Crystal; Symmetry; Case; Theory; Remark; Calculated E_gap [eV]; measured
ordered LiBa₀.₅Ca₀.₅Sb; P-3m1; -; AM05; -; 0.23; -
ordered TiGe₀.₂₅Si₁.₇₅; P4mm; -; r²SCAN+SOC; -; 0.00; -
InGaAlN3; P3m1; at 2.5 GPa; rSCAN; -; 1.26; -
YCd₂PO₆; R-3; -; DFT-LDA; -; 2.14; -
PbN₃Cl; P2₁/m; +2.4% uniaxial strain along [001], other dimensions held; HISS; -; 4.14; -
LuAl₂GaN₄; Pmm2; -; HSE; -; 3.41; -
Ti₄Ir; I4/m; -; HSE; -; 0.00; -
cubic antiperovskite Ca3GeO; Pm-3m; -; HSE; -; 0.49; Ca3GeO (Imma): optical gap 0.8 eV (from a Tauc plot for a direct gap, at room temperature, by diffuse reflectance, on a pressed powder)
RbYSnBr6; P312; -; GGA-PBEsol; -; 3.38; -
Ti₂TaSn; Cmcm; -; HISS; -; 0.00; -
ScMn₂Si₂; I4/mmm; -; optB88-vdW+U; -; 0.00; -
LiSbS; C2/m; at 3 GPa; HSE; doubtful; 0.28; -
TeO₃; R-3c; -1.5% biaxial strain in the (11-20) plane; r²SCAN; -; 2.17; unstrained TeO3 (VF3-type rhombohedral (phase I, beta-TeO3), R-3c): band gap 3.25 eV (powder)
wolframite-type InNbO₄; -; -; HSE; -; 4.87; -
Hg2SeTe; Pmm2; -; BEEF-vdW; -; 0.00; -
NaAsTi₂O₆; C2/m; -; DD-PBE0; -; 3.51; -
LaYPd₄Al₂; P-6m2; -; PBEsol+SOC; -; 0.00; -
orthorhombic Cu₂ZnSiS₄; -; +1.5% uniaxial strain along [001]; LMBJ; -; 2.11; unstrained Cu2ZnSiS4 (orthorhombic, wurtzite-derived, Pmn21): band gap 3.04 eV
Li₂TlAsO₄; I-42m; -; HSE; -; 3.98; -
ordered KGa₀.₅In₀.₅O₂; P2/m; -; HSE; -; 3.98; -
MoCo3Al2; P4/mmm; -; HSE; -; 0.00; -
PdCu₄; I4/m; +2.25% uniaxial strain along [001], other dimensions held; OFR2; -; 0.00; -
Mg₅ZnO₆; P4/mmm; -; HSE; -; 4.70; -
Sn₄ZrS₉Te; P3m1; -; HSE03; -; 0.00; -